First-principles data

NiHf2S4 in C2/m, monoclinic
functional: r2SCAN meta-GGA
volume: 18.0 Å^3/atom

FrAgInF6 in P-1, triclinic
functional: r2SCAN meta-GGA
volume: 18.7 Å^3/atom

C4H14O6P2Sn in P21/c, monoclinic
functional: r2SCAN+rVV10
volume: 9.6 Å^3/atom
expt.: volume 10.23 Å³/atom (150 K, diffraction)

BaScSb in P4/nmm, tetragonal
functional: r2SCAN+rVV10
volume: 32.6 Å^3/atom

WAlGe in I4mm
functional: r2SCAN meta-GGA
volume: 15.0 Å^3/atom

Na2NiVS4 in P-1
functional: r2SCAN meta-GGA
volume: 21.5 Å^3/atom

Ba3InAlSi2 in Imm2, orthorhombic
functional: r2SCAN meta-GGA
volume: 32.8 Å^3/atom

Ba2PdZn3Sn4 in P-4m2, tetragonal
functional: r2SCAN meta-GGA
volume: 25.3 Å^3/atom